compound & space group & case & theory & result & expt. \\
\hline
AgTl4MnF9 & Pmc21 & - & PBE+U & net moment 0.20 μB per atom & - \\
monoclinic Pt$_{4}$SiGe$_{3}$ & Pm, No. 6 & under biaxial strain of +1% in the (100) plane & r2SCAN & density of states within about 0.2 eV of the Fermi level 0.237 states/eV per atom & - \\
rhombohedral ScInAl$_{2}$O$_{6}$ & R3, No. 146 & - & WC & hole mass (harmonic mean over directions) 2.140 m_e & - \\
Mo2Ti2CN & Pm & - & PBE & mean distance from the Mo site to its 3 nearest neighbours 2.120 Å & - \\
trigonal CrVBi$_{2}$ & P$\bar{3}$m1, No. 164 & under biaxial strain of -0.8% in the (0001) plane & PBEsol & density of states within about 0.2 eV of the Fermi level 0.884 states/eV per atom; spin polarisation near the Fermi level 55.32 %; largest spin moment on one atom 2.980 μB; energy relative to the unstrained cell 0.928 meV/atom; mean in-plane stress, positive in tension -0.821 GPa & - \\
Cd2SeTe & P3m1 & - & PBE+D3 & lowest optical phonon at the zone centre (negative if imaginary) 29.04 cm⁻¹ & - \\
TiO2 & P6222 & - & SevenNet-0 (machine-learned potential) & volume 20.1 Å³ per atom & TiO2 (P42/mnm): volume = 10.41 Å³/atom (diffraction) \\
α-NaOH & Cmcm & +4.5% biaxial strain in the (001) plane & HSE06@PBE & computed smallest direct gap 4.483 eV & - \\
cubic CaMg$_{4}$La & F$\bar{4}$3m, No. 216 & - & MACE-MPA-0 (machine-learned potential) & volume 28.5 Å³ per atom & - \\
Re$_{2}$S$_{3}$Se & - & nanosheet & PBE & energy of formation -0.32 eV per atom & - \\
triclinic potassium orthostannate & P$\bar{1}$, No. 2 & - & HSE06@PBE & computed smallest direct gap 3.963 eV & - \\
orthorhombic Ca$_{3}$AsSb & Pmm2, No. 25 & - & PET-OMAD-S (machine-learned potential) & energy of formation -0.91 eV per atom & - \\
YSc2InN4 & I4/mmm & +2.25% shear strain between [110] and [001] & r2SCAN & energy relative to the unstrained cell 2.736 meV/atom; shear stress 3.046 GPa & - \\
hexagonal Ti$_{6}$BSn$_{2}$ & P$\bar{6}$2m, No. 189 & - & PET-OMat-S (machine-learned potential) & energy of formation -0.42 eV per atom & - \\
orthorhombic MgZnSnSe$_{4}$ & Ama2, No. 40 & - & PBEsol & volume 26.4 Å³ per atom & - \\
Pd$_{2}$S$_{2}$SeTe & P2$_{1}$ & - & LDA & computed band gap 0.00 eV & - \\